crystal; symmetry; system; method; remark; result; measured
YZr3Al8; R3m, no. 160; neutral interstitial B, supercell size: 36 atoms; r²SCAN; -; DOS within ~0.4 eV of EF 0.396 states/eV per atom; -
Sc4C2Bi; R-3m, no. 166; -; vdW-DF-C09; -; DOS within ~0.4 eV of EF 0.614 states/eV per atom; -
ThCr2Si2-type BaRu2As2; -; -; r²SCAN; -; "cell length a 4.165 Å; lattice constant c 12.40 Å"; a = 4.152, c = 12.25 Å (ThCr2Si2-type tetragonal, 300 K, powder XRD)
LiNbO2; P63/mmc; Ag substituting for Nb, 1 in 8; GGA-PBEsol; doubtful; energy of substitution 6.44 eV; -
(100) Pd5Au7 surface; C2/m, no. 12; 6.4 Å slab; r²SCAN; -; electron work function 5.13 eV; -
HfBi3; Cmcm, no. 63; -; HSE; -; Debye temperature (elastic) 169.2 K; -
Sr3SiO5; I4/mcm, no. 140; La incorporated on the Sr sublattice (10-fold site), on 1 of 12 sublattice sites; MACE-MPA-0 (machine-learned potential); -; energy of substitution -0.06 eV; -
(0001) RhCo3 surface; P6_3/mmc, no. 194; 4.1 Å slab; r²SCAN; -; electron work function 4.94 eV; -
NiS2; Pnnm; (100) surface, 18.1 Å film; LDA; doubtful: it includes the strain energy of another functional's geometry; surface energy γ 0.83 J m-2; -
Sc3GaAl2N6; P-3m1, no. 164; neutral missing Sc atom (site 2 of 2), supercell size: 48 atoms; r²SCAN; doubtful: the moment doesn't fit the electron count, so bands are partly filled on this k-mesh; "net magnetic moment of the simulation cell (spin only) 2.331 Bohr magnetons; largest atomic spin magnetic moment 0.213 Bohr magnetons"; -
Be2AlGaSi2N6; P1, no. 1; -; mBEEF; -; harmonic average of the effective mass of holes over crystal directions 0.853 m₀; -
SnGe5; Cm; As substituting for Sn, 1 in 6; HSE; -; theoretical HOMO-LUMO gap 0.000 eV; -
Ge2SiC; Pm, no. 6; neutral missing Si atom (next to 2 Ge and 2 Si), supercell size: 24 atoms; HSE; doubtful: the average over energy may be far from the value at the Fermi level itself, and can even change the other way; DOS within ~0.4 eV of EF 0.095 states/eV per atom; -
(11-20) Ba2Pt6SiAs surface; R-3m, no. 166; 6.7 Å slab; GGA-PBEsol; -; theoretical Eg 0.00 eV; -
Co2Hf3Ge4; C2/m; -; GGA-PBEsol; without LO-TO splitting; highest Γ-point phonon frequency 318 cm⁻¹; -
Ba3Au4Al4; I-42m; -; TASK; -; DOS within ~0.4 eV of EF 0.591 states/eV per atom; -
NbCrMo4; P2/m, no. 10; -; HSE; -; average volume per atom 15.1 Å3/atom; -
PdNi3Se6; R3, no. 146; neutral missing Se atom (site 2 of 2), 30-atom host supercell, chemical potentials taken from the elemental phases; r2SCAN+rVV10; doubtful: it includes the strain energy of another functional's geometry; defect formation enthalpy ΔHf 1.45 eV; -
(100) Mg5Se4Te surface; I-4m2, no. 119; 6.4 Å slab; GGA-PBEsol; -; surface energy γ 0.49 J m-2; -
(10-10) PbSe surface; P6_3/mmc, no. 194; 7.3 Å slab; HSE12+SOC; -; theoretical Eg 1.07 eV; bulk PbSe (halite, Fm-3m): band gap = 0.27 eV
Bi2Sb3GaTe9; Cm; -; r2SCAN+D4; -; average volume per atom 33.2 Å3/atom; -
YSc4N5; C2/m; (100) surface, 13.9 Å film; MACE-MPA-0 (machine-learned potential); -; surface energy γ 2.56 J m-2; -
Pb5HgSe6; C2/m; -; PET-MAD-S 1.6 (machine-learned potential); -; formation enthalpy -0.58 eV atom⁻¹; -
MoP; P3m1, no. 156; Mg incorporated on the Mo sublattice, on 1 of 18 sublattice sites; r²SCAN; -; energy of substitution 1.59 eV; -
Y2NiAs2; P6_3/mmc, no. 194; Er incorporated on the Y sublattice, on 1 of 12 sublattice sites; PBEsol+DMFT; -; "largest lasting magnetic moment of any d shell in the paramagnetic regime 0.035 Bohr magnetons; highest instantaneous on-site magnetic moment of the d electrons 0.957 Bohr magnetons"; -
Cr2PdTe6; P-31m, no. 162; -; PBEsol+DMFT; -; "largest lasting magnetic moment of any d shell in the paramagnetic regime 3.190 Bohr magnetons; highest instantaneous on-site magnetic moment of the d electrons 3.436 Bohr magnetons"; -
Na4AgI5; R-3m; (11-20) surface, 4.5 Å film; LDA; doubtful: it includes the strain energy of another functional's geometry; surface energy γ 0.27 J m-2; -
(010) TiSiGe surface; Fdd2, no. 43; 8.6 Å slab; LDA; doubtful: it includes the strain energy of another functional's geometry; surface energy γ 2.08 J m-2; -
RuBi2O6; C2/m; -; PBEsol+DMFT; -; "largest lasting magnetic moment of any d shell in the paramagnetic regime 0.259 Bohr magnetons; highest instantaneous on-site magnetic moment of the d electrons 1.678 Bohr magnetons"; -
Cs4HBr3; Cmmm, no. 65; neutral missing Br atom (site 1 of 2), supercell size: 32 atoms; SOGGA; -; "net magnetic moment of the simulation cell (spin only) 1.002 Bohr magnetons; largest atomic spin magnetic moment 0.009 Bohr magnetons"; -
V6Cr5Al; Immm; -; r²SCAN; -; DOS within ~0.4 eV of EF 0.890 states/eV per atom; -
Sc4As3S; Cmmm, no. 65; -; r2SCAN+SOC; -; DOS within ~0.4 eV of EF 0.261 states/eV per atom; -